Formula & Space group & Case & observed & Theory & Remark & Result \\
\hline
Cu-Al compound Cu3Al & No. 59 & aluminum-site zinc (Zn_Al), 25% Zn & - & PBE+D3 & - & average DOS within approximately ±0.4 eV of the Fermi level 0.300 states/eV per atom \\
hafnium sulfide (Hf2S) & No. 194 & (10-10) surface plane, 8.8 Å film & - & revPBE & doubtful: it includes the strain energy of another functional's geometry & surface energy per unit area 2.00 J m⁻² \\
Nb6AsP5 & No. 44 & (0 1 0) surface plane, 15.1 Å film & - & DFT (PBEsol) & - & surface energy per unit area 3.08 J m⁻² \\
Fe-Sn compound Fe3Sn & - & thin film exposing the (0001) face, about 8 Å thick, with Si for the outermost Sn & - & r2SCAN meta-GGA & - & magnetic moment 1.95 μ_B/atom \\
VOBr & No. 59 & - & - & PBE+D3(BJ) & - & magnetic moment 0.67 μ_B/atom \\
TaP & P-6m2 & (11-20) surface, 11.6 Å film & bulk TaP (I41md): band gap 0 eV (metallic, no gap) & r2SCAN meta-GGA & - & computed bandgap 0.00 eV \\
MnS2 & P-1 & - & - & PBE+D3(BJ) & doubtful: the gap is so narrow that the bands may be inverted & effective mass of electrons 3.74 m0 \\
niobium hydride (NbH) & - & thin film exposing the (001) face, about 8 Å thick, with Cl for the outermost H & - & DFT (PBEsol) & - & thickness excluding van der Waals radii 8.957 Å; substituent–host nearest-neighbor distance in the film 2.667 Å \\
ordered Ga0.5Al0.5N & No. 156 & (11-20) surface plane, 6.3 Å film & - & HSE06@PBE & - & electron affinity (EA) 3.20 eV \\
Ta2Ga3 & P4/m & (100) surface, 22.1 Å film & - & DFT (PBEsol) & - & average DOS within approximately ±0.2 eV of the Fermi level 0.482 states/eV per atom \\
ordered MoS1.5Se0.5 & No. 164 & sulfur-site chlorine (Cl_S) (site 1 of 3), 1 in 18 & - & DFT-LDA & doubtful: it includes the strain energy of another functional's geometry & substitution energy 1.02 eV \\
ordered Mg0.25Zn0.75F2 & No. 71 & - & - & HSEsol & - & computed largest Eg near the Fermi energy 6.548 eV; computed HOMO-LUMO gap 6.548 eV \\
zirconium molybdenum iridium silicide (ZrMoIr2Si2) & No. 31 & - & - & MACE-MPA-0 (machine-learned potential) & without LO-TO splitting & highest Γ-point phonon frequency 355 cm⁻¹ \\
ordered Sc0.8In0.2N & No. 139 & - & - & r2SCAN meta-GGA & - & E_f -1.74 eV atom⁻¹ \\
nickel silicide (NiSi2) & No. 164 & (0001) surface plane, 10.6 Å film & - & DFT (PBE) & doubtful: it includes the strain energy of another functional's geometry & surface energy per unit area 1.42 J m⁻² \\
strontium titanium ruthenium oxide (Sr2TiRuO6) & No. 123 & - & - & DFT (PBE) & - & average DOS within approximately ±0.4 eV of the Fermi level 0.384 states/eV per atom \\
strontium scandium silicide (SrScSi4) & No. 119 & (1 0 0) surface plane, 8.4 Å film & - & DFT-LDA & doubtful & average DOS within approximately ±0.2 eV of the Fermi level 0.439 states/eV per atom \\
K5Cl3Br2 & Immm & (100) surface, 6.7 Å film & - & PET-OMat-S (machine-learned potential) & - & surface energy per unit area 0.24 J m⁻² \\
rock-salt BaTe & Fm-3m & - & volume 42.62 Å³/atom (diffraction) & DFT (PBE) & - & mean atomic volume 44.2 Å³/atom \\
ordered Ba1.5Sr1.5P2O8 & No. 12 & - & - & DFT-LDA & doubtful: it includes the strain energy of another functional's geometry & E_f -3.38 eV atom⁻¹ \\
beta-Sn3N4 & - & nitrogen-site carbon (C_N) (site 2 of 2), 1 in 16 & - & DFT (PBE) & - & total spin magnetic moment of the cell 1.027 μ_B; highest spin moment of any atom 0.386 μ_B \\
6H-CdI2 & No. 164 & freestanding sheet, 4 layers & - & PBE+D3(BJ) & - & average nearest-neighbor distance ⟨dNN⟩ 2.999 Å; thickness excluding van der Waals radii 24.05 Å; mean spacing of neighbouring layers 6.861 Å \\
ordered PdGe0.5Si0.5 & No. 4 & (1 0 0) surface plane, 4.9 Å film & - & DFT (PBE) & - & average DOS within approximately ±0.2 eV of the Fermi level 0.238 states/eV per atom \\
B2 RhSc & No. 221 & neutral vacancy on the rhodium sublattice (V_Rh), 32-atom cell, Rh-rich & - & r2SCAN meta-GGA & - & formation enthalpy 2.53 eV \\